DFT results

According to DFT-r2SCAN, a neutral missing carbon atom in ZrTa$_{5}$C$_{6}$ (C2/m) has an E$_{vac}$ (most electronegative element) of 0.65 eV and a change in total supercell magnetisation on introducing a vacancy of 0.00 μ_B.
At the r2SCAN+rVV10 level, Sr$_{3}$In$_{7}$Sn$_{4}$ (Immm) shows a calculated energy band gap of 0.0 eV.
At the r2SCAN+rVV10 level, Ag$_{2}$GaAlO$_{4}$ (P$\bar{3}$m1) shows a formation enthalpy of -1.8 eV atom⁻¹.
At the DFT-r2SCAN level, UCo2Ge2 (I4/mmm) shows a volume per atom of 16 Å^3/atom. Measurements on UCo2Ge2 (I4/mmm) find a volume of 15.81 Å³/atom (diffraction).
At the r2SCAN+U level, MgV$_{4}$O$_{10}$ (P$\bar{1}$) shows a bulk modulus B of 74 GPa.
According to r2SCAN, against HSE06's band edges, Sb on Mo's site in Sr3MoO6 (R-3) has an acceptor level position above E$_{v}$ of 1.33 eV and a distance of the deepest charge transition level from the closer band edge of 1.33 eV.
At the DFT-HSE06 level, Sr$_{2}$ZnMoO$_{6}$ (P2$_{1}$/c) shows a calculated direct band gap of 3.85 eV.
According to r2SCAN+rVV10, CaPt$_{2}$Zn$_{2}$ (I4/mmm) has a bulk modulus B of 114 GPa.
According to r2SCAN+rVV10, ThNbGe$_{2}$ (011) (Pnma) has a workfunction of 3.2 eV.
According to G0W0 from r2SCAN, MgCd4S5 (I-4) has a calculated QP gap at the G0W0 level of 2.91 eV.
At the DFT-r2SCAN level, NbGa$_{26}$As$_{27}$ (F$\bar{4}$3m) shows a volume per atom of 23 Å^3/atom.
At the DFT-PBEsol level, Sr$_{5}$Nb$_{5}$O$_{17}$ (Immm) shows a total magnetic moment per atom of 0.0 μB per atom.
At the DFT-r2SCAN level, Cu$_{2}$BeSiSe$_{4}$ (I$\bar{4}$2m) shows a r2SCAN electronic dielectric constant of 7.90.
According to DFT-r2SCAN, NdNiP2 (I-4m2) (remark: 4f moments left out) has a total magnetic moment per atom of 0.0 μB per atom.
At the RPA on RPBE's orbitals, for r2SCAN's lowest face level, Tc$_{2}$Al (I4/mmm) shows a γ$_{RPA}$ of 2.80 J/m².
According to DFT-r2SCAN, B2 TiNi (Pm$\bar{3}$m) has a calculated energy band gap of 0.0 eV. In experiments on it, the band gap is 0 eV (austenite, metallic, no gap).
According to DFT-HSE06, MnCd$_{12}$As$_{23}$ (P1) has a calculated energy band gap of 0.6 eV.
At the r2SCAN+rVV10, against HSE06's band edges level, interstitial chlorine in dehydroxylated pyrophyllite (Al$_{2}$Si$_{4}$O$_{11}$) (P$\bar{1}$) shows a donor depth below E$_{c}$ of 5.31 eV, an acceptor level position above E$_{v}$ of 1.69 eV and a distance of the deepest charge transition level from the closer band edge of 1.69 eV.
At the DFT-HSE06 level, GaLiCs<sub>2</sub>P<sub>2</sub> (Ibam) shows a calculated direct band gap of 2.08 eV.
According to DFT-r2SCAN, Pd$_{3}$CdPbS$_{2}$ (R$\bar{3}$m) has a density of 8.41 g/cm^3, an energy relative to competing phases of 42 meV atom⁻¹, an atomisation energy per atom of 3.63 eV atom⁻¹ and a DOS at E$_{F}$ of 0.24 per eV per atom.
According to r2SCAN+rVV10, orthorhombic BaZn$_{2}$As$_{2}$ (010) has a specific surface energy of 0.8 J/m².
At the DFT-r2SCAN level, Sr$_{2}$Pd$_{12}$Ga$_{7}$ (12$\bar{3}$1) (P$\bar{6}$) shows a specific surface energy of 1.1 J/m².
At the DFT-r2SCAN level, Sc$_{5}$Ge$_{2}$Sb$_{2}$ (Cmce) shows a calculated energy band gap of 0.0 eV.
At the DFT-r2SCAN level, cubic Laves phase LaAl$_{2}$ (Fd$\bar{3}$m) shows a formation enthalpy of -0.5 eV atom⁻¹. Experiment gives it a formation enthalpy of -36.1 kcal/mol, or -0.522 eV/atom (298 K).